Simulation summary

monoclinic Be2NpI8 in C2/m; r²SCAN+rVV10; volume per atom 38 Å3/atom
triclinic (NH4)2Zn5(HPO3)6·4H2O in P-1; r²SCAN+rVV10; volume per atom 10 Å3/atom; vs experiment: volume 10.79 Å³/atom (293 K, diffraction)